Calculated properties

Formula & Symmetry & System & Functional & Remark & Calculated energy band gap [eV] & expt. \\
\hline
orthorhombic GeS & Pnma & sheet, 1 layer & DFT-LDA & - & 1.55 & GeS (Pnma): band gap = 1.6 eV (nanostructure, 60 layers, absorption edge) \\
SrBiO2Br & Cmcm & (100) surface, 11.7 Å film & HSE06 hybrid DFT & - & 2.72 & - \\
(10-10)-oriented Ge1 Hf1 O4 surface & P63mc, No. 186 & thickness t = 5.2 Å & WC & - & 1.20 & - \\
2H-WS2 & P63/mmc, No. 194 & 2D sheet, 2-layer & HSE06@PBE & - & 1.97 & WS2 (single layer 1H, P63/mmc): band gap = 2.4 eV (monolayer, film) \\
ordered Hf0.5Zr0.5Se2 & C2/m, No. 12 & - & HSEsol & doubtful: the step to a band edge, which was taken from another method's bands, may not hold here & 0.69 & - \\
ZrCo6Si2Ge4 & P-6m2 & - & RPBE & - & 0.00 & - \\
ordered W0.5Mo0.5Si2 & P21/m, No. 11 & - & rSCAN & - & 0.00 & - \\
(111)-oriented Cu2 Ni1 surface & Fm-3m, No. 225 & thickness t = 12.7 Å & DFT-LDA & - & 0.00 & - \\
(100)-oriented ordered Zr0.5Ti0.5O2 surface & Pmma, No. 51 & thickness t = 9.7 Å & LDA+U & - & 2.61 & bulk Zr0.5Ti0.5O2 (alloy, Pbcn): band gap = 3.65 eV (diffuse reflectance at room temperature) \\
ordered Cs0.5K0.5B3H3 & F-43m, No. 216 & - & r2SCAN0 & - & 6.51 & - \\
Ag4 O4 W1 & I4/mmm, No. 139 & - & r2SCAN meta-GGA & - & 1.12 & - \\
Al2 Cu1 Ir1 & - & film with its surfaces parallel to the (110) planes, roughly 8 Å in thickness, outermost Al sites occupied by Ta & GGA-PBEsol & - & 0.00 & - \\